Calculated properties

DFT-r2SCAN gives Ba4BiAs3O10 (P1) a bulk modulus of 46 GPa.
r²SCAN+SOC predicts that ordered GaP0.8As0.2 (R3m) has a me* of 0.31 mₑ.
DFT (LDA) gives ZrCrN (P4/nmm) a DOS near EF (about ±0.2 eV) of 0.568 states/eV per atom.
SevenNet-0 (machine-learned potential) predicts that Ga7AlN5As3 (P3m1) (-3% biaxial strain in the (0001) plane) has a V/N of 15.3 Å³/atom.
DFT-PBEsol gives BaAgSbSe3 (P21/m) a shear modulus (VRH average) of 20.87 GPa, a polycrystalline Young's modulus (Hill) of 53.27 GPa, a ν (Hill average) of 0.276, a vL (polycrystal) of 3.310 km s⁻¹ and a transverse elastic wave velocity in the polycrystal of 1.841 km s⁻¹.
DFT-r2SCAN gives ZrRuAu2 (P4/mmm) a DOS near EF (about ±0.2 eV) of 0.168 states/eV per atom, a mean Fermi velocity ⟨vF⟩ of 4.148 10⁵ m/s, a polarization-averaged intraband plasma energy of 2.557 eV, an intraband plasma frequency ωp (E ∥ ab) of 2.515 eV, a Drude plasma energy ħω_p along the c axis of 2.639 eV and a directionally averaged resistivity–mean free path product of 45.29 10⁻¹⁶ Ω m².
r²SCAN+D4 predicts that SrThCl6 (R-3) has a V/N of 31.9 Å³/atom.
r²SCAN+rVV10 gives Sb2ScAlO6 (R3m) a computed E_gap of 3.64 eV.
DFT-PBEsol gives Rb2YScSe2S2 (P2/m) a bulk modulus of 44 GPa.
DFT-PBEsol predicts that SrMgAsO4F (C2/c) (on the lattice of CaMgAsO4F) has a min. optical phonon freq. at Γ (imag. as negative) of 42.99 cm^-1, an ε∞ (isotropic average) of 3.035 and a long-wavelength refractive index n∞ averaged over polarisation directions of 1.742.
PBEsol0+SOC gives CdZn3GeO6 (R3m) a computed E_gap of 2.10 eV.
PET-OMAD-S (machine-learned potential) predicts that In2AlGaSe4 (I-42m) has a ΔHf of -0.58 eV/atom.
DFT (LDA) predicts that CoTeI (Pmmn) (+2.4% uniaxial strain along [100], other dimensions held) has a min. optical phonon freq. at Γ (imag. as negative) of 54.51 cm^-1.
DFT-HSE06 predicts that Na2CuBi (Cmcm) has a min. optical phonon freq. at Γ (imag. as negative) of 56.64 cm^-1.
DFT-r2SCAN predicts that TiRuCN (R-3m) has a DOS near EF (about ±0.2 eV) of 0.539 states/eV per atom.
r²SCAN+D3(BJ) predicts that ordered Mg0.6Zn0.4Se (I-4m2) has a V/N of 24.4 Å³/atom.
vdW-DF3-opt2 gives Ge3Ga3Sb3Se2S (P31m) (remark: doubtful: the gap is so narrow that the bands may be inverted) a me* of 0.18 mₑ.
DFT-PBEsol gives CaMg2Cu2 (I4/mmm) a min. optical phonon freq. at Γ (imag. as negative) of 113.6 cm^-1.
DFT-PBEsol gives ZnAl2O4 spinel (Fd-3m) (-2.25% uniaxial strain along [111]) a static dielectric constant of 8.8. When unstrained ZnAl2O4 (spinel, Fd-3m) is measured, the static permittivity is 8.5 (ceramic, microwave frequency).
DFT-HSE06 predicts that SrLiBi (I4_1md) has a computed E_gap of 0.65 eV.
DFT-r2SCAN predicts that Cs2SiH6 (Fm-3m) has an a of 8.524 Å, a theoretical density of 3.216 g/cm³ and an average nearest-neighbor distance of 1.929 Å.
DFT (LDA) gives HfZrMoRh (P4mm) a DOS near EF (about ±0.2 eV) of 0.830 states/eV per atom and a mean Fermi velocity ⟨vF⟩ of 3.296 10⁵ m/s.
PET-MAD-S 1.6 (machine-learned potential) predicts that PbTaO3 (Pm-3m) has a shear modulus (VRH average) of 76.88 GPa, a polycrystalline Young's modulus (Hill) of 203.9 GPa, a stiffness matrix element C11 of 375.8 GPa, a stiffness matrix element C12 of 105.4 GPa, a stiffness matrix element C44 of 51.69 GPa and a ν (Hill average) of 0.326.
EV93 predicts that SnGe2Br6 (C2/m) (remark: doubtful) has a direction-averaged hole mass mh (harmonic mean) of 1.792 mₑ.
rigid-ion Morse (force field) predicts that CaO (-3% biaxial strain in the (111) plane) has a V/N of 13.2 Å³/atom. As measured, unstrained CaO (Fm-3m) has a volume of 13.92 Å³/atom (300 K, diffraction).
DFT-PBEsol gives VWO5 (Amm2) a min. optical phonon freq. at Γ (imag. as negative) of -415.1 cm^-1.
SCAN predicts that Sn2TiS3Se3 (P3m1) has a computed smallest direct gap of 0.589 eV.
DFT-r2SCAN gives ordered Ga0.25Al0.75N (P-4m2) (-1.2% biaxial strain in the (001) plane) a lattice strain Δd/d0 of the (001) planes of 1.273 %.
PET-OMAD-S (machine-learned potential) predicts that Al3P2As (Pmm2) has a V/N of 21.2 Å³/atom.
DFT-r2SCAN gives NaBaAgSnTeS3 (P1) a direction-averaged hole mass mh (harmonic mean) of 0.948 mₑ and a highest zone-center phonon frequency of the computed cell of 344.2 cm^-1.
DFT-PBEsol gives Cs2TiBr4Cl2 (I4/mmm) (remark: doubtful) a direction-averaged hole mass mh (harmonic mean) of 1.091 mₑ.
PET-OMat-S (machine-learned potential) gives NaLaAuBi (F-43m) a bulk modulus of 42 GPa.